Computed values

Calculations on Y2ScPt6Pd3 (space group C2/m) (+0.75% biaxial strain in the (010) plane) with HSE06 yield an average DOS within approximately ±0.4 eV of the Fermi level of 0.473 states/eV per atom, a strain energy per atom of 1.782 meV per atom and a direction-averaged in-plane stress σip (positive for tension) of 2.350 GPa.

Calculations on BaZnIn₃ (space group I4̄m2) with r2SCAN+D4+SOC yield an average DOS within approximately ±0.2 eV of the Fermi level of 0.329 states/eV per atom.

With HSE06, we obtain for CsHSe₃ (space group P2₁) a computed bandgap of 2.10 eV.

Calculations on ordered CdS₀.₇₅Te₀.₂₅ (space group Cm) (under uniaxial strain of -0.5% in the [100] direction) with PET-OMAD-S (machine-learned potential) yield a lowest ω_opt(Γ) (< 0 if imaginary) of 27.72 1/cm.

With PET-OMat-S (machine-learned potential), we obtain for Al₃As₂Sb (space group P6₃mc) a G_Hill of 33.48 GPa, a Young's modulus E in the Hill approximation of 84.47 GPa, a stiffness matrix element C11 of 106.8 GPa, a stiffness matrix element C12 of 40.61 GPa, a stiffness matrix element C13 of 27.67 GPa and a stiffness matrix element C33 of 126.0 GPa.

Calculations on GaSc₂AlN₄ (space group Pmmm) with HSE06 yield a polycrystalline transverse sound velocity of 5.823 km s⁻¹ and a Debye temperature derived from elastic moduli of 883.3 K.

With PET-OMat-S (machine-learned potential), we obtain for Mn₂CoZn (space group P4mm) (-1.5% isotropic strain within the (100) plane) a lowest ω_opt(Γ) (< 0 if imaginary) of 177.8 1/cm.

As measured, SnO2 (tetragonal, P42/mnm) has a formation enthalpy of -580.7 kJ/mol (298 K). With PBEsol, we obtain for anatase-type SnO₂ an E_form of -1.68 eV/atom.

With PET-OMat-S (machine-learned potential), we obtain for Cs₂MoOF₅ (space group I4mm) (remark: without LO-TO splitting) a highest optical phonon frequency at Γ of 846 1/cm.

Calculations on BeGaAlSe₄ (space group I4̄) (+1.6% isotropic strain within the (001) plane) with B3LYP+SOC yield a cell volume per atom of 24.0 A^3/atom.

With r2SCAN, we obtain for Ti₆C (space group Cmmm) (with the lattice vectors of Ti₆O) an electrical resistivity at 300 K of 64.4 μΩ·cm.

With PBEsol, we obtain for MgCaO₂ (space group R3̄m) (-0.8% isotropic strain within the (0001) plane) (remark: without LO-TO splitting) a highest optical phonon frequency at Γ of 518 1/cm.

With r2SCAN, we obtain for orthorhombic InVO₄ an E_form of -2.28 eV/atom.

With r2SCAN+D4, we obtain for AuGaSSe (space group R3m) an E_form of -0.15 eV/atom.

Calculations on Ba₂AuP (space group R3m) with PBEsol yield a bulk modulus K of 29 GPa.

With PBEsol, we obtain for MgNiIn (space group I4mm) a Debye temperature derived from elastic moduli of 297.9 K.

With PBEsol, we obtain for Sc₁₀CuAu (space group I4/mmm) an E_form of -0.13 eV/atom.

With rev-vdW-DF2, we obtain for BiSb₃STe₅ (space group Pm) (under uniaxial strain of -1.2% in the [001] direction) a cell volume per atom of 32.7 A^3/atom.

As measured, unstrained RuAl (Pm-3m) has a volume of 13.39 Å³/atom (diffraction). With rev-vdW-DF2, we obtain for B2 RuAl (space group Pm3̄m) (under uniaxial strain of -2.4% in the [001] direction) a cell volume per atom of 13.3 A^3/atom.

With HSE06, we obtain for TiMnRhGe (space group F4̄3m) a lowest ω_opt(Γ) (< 0 if imaginary) of 220.6 1/cm.

With PBEsol, we obtain for CaAl₂O₄ (space group Cmcm) an electron band mass of 0.38 m_e.

Calculations on NaGaAs (space group C2/m) (at 6 gigapascals) with HSE06 yield a computed direct band gap of 1.420 eV.

With r2SCAN, we obtain for CaYCuZn (space group F4̄3m) an average DOS within approximately ±0.2 eV of the Fermi level of 0.624 states/eV per atom, a mean magnitude of the group velocity on the Fermi surface of 4.987 10⁵ m/s, an isotropically averaged Drude plasma energy of 4.765 eV and a directionally averaged resistivity–mean free path product of 12.89 10⁻¹⁶ Ω m².

Calculations on MoPt2-type VNi₂ with HSE12s yield an average DOS within approximately ±0.2 eV of the Fermi level of 0.614 states/eV per atom and a mean magnitude of the group velocity on the Fermi surface of 5.007 10⁵ m/s.